* tetragonal SrMnSn (P4/nmm): PET-OMat-S (machine-learned potential) (remark: not the ground state) volume 28 Å^3/atom; vs measured: volume 27.89 Å³/atom (diffraction)
* tetragonal ScZr2ZnN (P4/mmm): GGA-PBEsol volume 17 Å^3/atom